DFT results

formula & space group & case & experiment & method & remark & computed VBM–CBM gap [eV] \\
\hline
InAlBi2 & P-4m2 & on the lattice of InAlSb2 & - & HISS+SOC & doubtful: so small a gap may close between the k-points & 0.10 \\
monoclinic CuB2O4 (copper metaborate) & C2/c & - & CuB2O4 (tetragonal, I-42d): band gap = 4.0 eV (single crystal, optical absorption) & r2SCAN & not the ground state & 0.74 \\
Ni$_2$Te & Cmcm & (010) plane strained biaxially by +1.5%, remaining dimensions unchanged & - & HSE06 & - & 0.00 \\
YRh$_4$CuGa$_2$ & P4/mmm & - & - & HISS+SOC & - & 0.00 \\
SnGe$_2$Si$_5$ & P-42m & +1% uniaxial strain parallel to [001] & - & HSE06 & - & 0.77 \\
SrZnSO$_5$ & C2/c & - & - & EV93 & - & 1.93 \\
Zr$_3$PdAu$_5$Al$_3$ & Imm2 & - & - & HSE03 & - & 0.00 \\
CdHgS$_2$ & P3m1 & - & - & HSE12 & - & 1.40 \\
GaB$_4$P$_4$Sb & Imm2 & - & - & HISS & doubtful & 0.67 \\
BaLaCu$_2$Bi$_2$ & P-3m1 & - & - & HSE06 & - & 0.00 \\
In$_4$GaAs$_5$ & I-4 & - & Ga0.2In0.8As (alloy, F-43m): band gap = 0.51 eV (film, 300 K, direct; epitaxial single crystal on (100) GaAs, n = 1e17-1e18 cm-3, electroreflectance) & SCAN & - & 0.00 \\
TeS$_2$ (tellurium disulfide) & P-3m1 & - & - & HSE06+D3(BJ) & - & 0.68 \\
Ba$_2$Sn$_3$O$_8$ & C2/m & +0.75% equibiaxial strain in (001) & - & HISS & - & 4.90 \\
Ga$_4$Al$_3$N$_7$ & R3m & - & - & HSE06 & - & 3.09 \\
PbLaAgSeTe$_2$ & Cmcm & - & - & HISS+SOC & - & 1.35 \\
Sc$_3$WO & Pm-3m & - & - & HSE06 & - & 0.00 \\